Simulation summary

With DD-r²SCANH, we obtain for InGaAlP3 [Imm2] a calculated Eg (direct) of 2.464 eV.
With rVV10, we obtain for Ba2ICl3 [Cm] (remark: without LO-TO splitting) a highest-frequency Γ mode without LO–TO splitting of 195 cm⁻¹.
Calculations on MgZr2Si [P4/mmm] with r2SCAN yield a near-Fermi-level density of states (DOS, window half-width ≈ 0.2 eV) of 0.826 states/eV per atom, a mean magnitude of the group velocity on the Fermi surface of 3.792 10⁵ m/s, a direction-averaged Drude plasma frequency of 4.853 eV, an unscreened plasma energy in the basal plane of 4.962 eV, a c-axis Drude plasma frequency of 4.627 eV and a product of resistivity and electron mean free path, averaged over directions of 10.07 10⁻¹⁶ Ω m².
With r2SCAN, we obtain for Mg2Y2Au2AgZn [P-4m2] (on the lattice of Mg2Sc2Au2AgZn) a near-Fermi-level density of states (DOS, window half-width ≈ 0.2 eV) of 0.497 states/eV per atom.
Calculations on Mo2PtB2 [Immm] with MACE-MPA-0 (machine-learned potential) yield an average volume per atom of 11.4 A^3/atom.
With LDA (VWN), we obtain for Ti2Au3 [P4/nmm] a near-Fermi-level density of states (DOS, window half-width ≈ 0.2 eV) of 0.663 states/eV per atom and a max. atomic spin moment ms of 0.000 Bohr magnetons.
With LDA, we obtain for AgCd2AlTe4 [I-42m] (remark: without LO-TO splitting) a highest-frequency Γ mode without LO–TO splitting of 308 cm⁻¹.
Calculations on ZrTi2Pt3Si3 [P3m1] (-2% biaxial strain in the (0001) plane) with SCAN+rVV10 yield an energy relative to the unstrained structure of 15.01 meV per atom and an avg. in-plane stress (+ = tension) of -6.835 GPa.
Calculations on BeCN2 [I-4m2] with HSE06 yield a calculated Eg (direct) of 5.502 eV.
With rVV10, we obtain for GeCrTe3 [R-3] a magnetic moment of 0.60 μ_B/atom. Experiment gives it a saturation moment per atom of 0.6 μB (layered van der Waals honeycomb, single crystal, 2 K, isothermal magnetization).
Calculations on Cr3MnIn2 [P4mm] with r2SCAN (remark: doubtful) yield an E_form of 0.06 eV atom⁻¹.
Calculations on Hf2TiSe3S3 [P1] (at 6 GPa) with PET-OMAD-S+D3(BJ) (machine-learned potential) yield an average volume per atom of 18.5 A^3/atom.